Simulation summary

r2SCAN meta-GGA gives orthorhombic TaSi₃C₂Ge₂ (Cmm2, no. 35) (at 5 GPa) a volume of 14.6 Å³ per atom.

MACE-MPA-0 (machine-learned potential) gives orthorhombic CoNiSn₂ (Pnnm, no. 58) a volume of 17.4 Å³ per atom.

PBE+D3(BJ) gives Cd2SeTe (R3m) a volume of 31.3 Å³ per atom.

DFT-LDA predicts that LaIn3 (Pm-3m) has a volume of 25.2 Å³ per atom.

DFT-LDA predicts that cubic VB (Fm-3m, no. 225) has a volume of 9.3 Å³ per atom. Experimentally, VB (Cmcm) has a volume of 9.43 Å³/atom (diffraction).

DFT (PBEsol) gives hexagonal Nb₄P₂O (P-6m2, no. 187) a volume of 15.4 Å³ per atom.

r2SCAN meta-GGA predicts that tetragonal ZrCuSi₂ (P4/nmm, no. 129) (-3% biaxial strain in the (001) plane) has a volume of 15.0 Å³ per atom.

DFT (PBEsol) gives RuNiGe2 (Pmc21) (+1.2% biaxial strain in the (001) plane) a volume of 14.0 Å³ per atom.

rVV10 gives rhombohedral Pb₄C₃Ge (R3m, no. 160) a volume of 22.9 Å³ per atom.

DFT (PBEsol) gives L10 PdFe (P4/mmm, no. 123) a volume of 13.2 Å³ per atom.

MACE-MPA-0 (machine-learned potential) predicts that rhombohedral ScAlO₃ (R3, no. 146) (R3 order with 62% unlike pairs) has a volume of 10.3 Å³ per atom. In experiments on ScAlO3 (Pnma), the volume is 9.30 Å³/atom (283 K, diffraction).

SevenNet-l3i5+D3(BJ) (machine-learned potential) gives Sn2Pt2S7Se (Cm) (+3% uniaxial strain along [100]) a volume of 20.9 Å³ per atom.

DFT (PBEsol) gives rhombohedral CoZnO₃ (R-3, no. 148) (-0.5% uniaxial strain along [0001]) a volume of 9.3 Å³ per atom.

DFT-LDA predicts that epsilon-Ti2N (P42/mnm) (-1.6% biaxial strain in the (001) plane) has a volume of 11.5 Å³ per atom. In experiments on unstrained Ti2N (P42/mnm), the volume is 12.37 Å³/atom (diffraction).

r2SCAN meta-GGA predicts that NaCl-type MgSe has a volume of 20.4 Å³ per atom.

r2SCAN meta-GGA predicts that cubic MgZrAgTl (F-43m, no. 216) has a volume of 20.7 Å³ per atom.